Al₂LaO₆Sc (#121) by SevenNet-l3i5+D3(BJ) (machine-learned potential) -> volume 10.2 Å³ per atom
HfMoN₂ (#187), ε_biax = -1.2% in the (11-20) plane by PBE -> volume 10.9 Å³ per atom
C₅Ta₈ (#166) by AM05 (remark: doubtful: it includes the strain energy of another functional's geometry) -> energy of formation -0.64 eV per atom
rocksalt HfN by LDA -> density of states within about 0.2 eV of the Fermi level 0.293 states/eV per atom, mean Fermi velocity 11.27 10⁵ m/s
β-pyrochlore O₆Os₂Rb by PBEsol -> lattice constant a 10.15 Å, density 7.146 g/cm³, mean distance to the nearest neighbour 2.049 Å, shortest distance from O to its first shell of neighbours 1.912 Å, longest distance from O to its first shell of neighbours 1.912 Å [observed: a = 10.108 Å (2 K, diffraction)]
Al₁₀MoNb (#148) by LDA -> density of states within about 0.4 eV of the Fermi level 0.225 states/eV per atom
CGe (#186), at the lattice parameters of SiC by PET-OMAD-S (machine-learned potential) -> lowest optical phonon at the zone centre (negative if imaginary) 109.2 cm⁻¹
HfSi2N4 (Pm) by LDA -> volume 11.8 Å³ per atom
MgCdZn4O6 (Cm), -1.6% uniaxial strain along [010] by mBJ -> hole mass (harmonic mean over directions) 1.154 m_e
ordered Sn₀.₅Ge₀.₅Se₂, nanosheet, biaxial strain ε∥ = -1.2% by PBE -> calculated band gap 0.21 eV
ordered PbS₀.₂Se₀.₈ (#139) by PBE -> calculated smallest direct gap 0.252 eV
PPbSY (#123), ε_biax = +1.2% in the (001) plane by r2SCAN -> calculated band gap 0.00 eV
CdNi₃O₄ (#12) by PBE -> net moment 0.00 μB per atom
CoMoRuTi₃ (#99) by LDA -> density of states within about 0.2 eV of the Fermi level 0.803 states/eV per atom, largest spin moment on one atom 0.000 μB
GaSb-I, ε_biax = +2% in the (001) plane by PBEsol (remark: without LO-TO splitting) -> top optical phonon 215 cm⁻¹ [observed: GaSb (F-43m): highest zone-centre phonon = 226 cm⁻¹ (by Raman scattering, on a bulk sample)]
AgCo₂Ta (#123) by MS2 (remark: doubtful: it includes the strain energy of another functional's geometry) -> energy of formation 0.13 eV per atom
zincblende MoN by PET-OMat-S (machine-learned potential) -> energy relative to the WC type structure 245.1 meV/atom
Ga₄SSe₂Te (#156) by r2SCAN+D3(BJ) -> lowest optical phonon at the zone centre (negative if imaginary) -31.40 cm⁻¹
SnMgO2, sheet, +3% uniaxial strain along a shortest lattice vector by PBE (remark: doubtful) -> electron affinity 1.30 eV
GeHfN₈Si₄ (#6), +2.25% axial strain in the [010] direction by PBEsol -> longest distance from Hf to its first shell of neighbours 2.036 Å, mean transverse strain -0.470 %
cubic SrZrO3 (Pm-3m) by SCAN -> shear modulus (Hill average) 97.90 GPa, Young's modulus (Hill average) 246.0 GPa, elastic constant C11 348.4 GPa, elastic constant C12 78.43 GPa, elastic constant C44 78.79 GPa [observed: SrZrO3 (perovskite, Pnma): Young's modulus = 170 GPa]
BN (P-6m2), at 8 GPa by GW (G₀W₀@PBE) -> calculated smallest direct gap 5.869 eV [observed: BN (hexagonal layered, P63/mmc): smallest direct gap = 6.36 eV (film, 300 K, photocurrent excitation spectroscopy)]
ReSe₄V, nanosheet by PBEsol -> hole mass (harmonic mean over directions) 1.364 m_e
Ge₂Si₄W₃ (#42) by MACE-MPA-0 (machine-learned potential) (remark: without LO-TO splitting) -> top optical phonon 373 cm⁻¹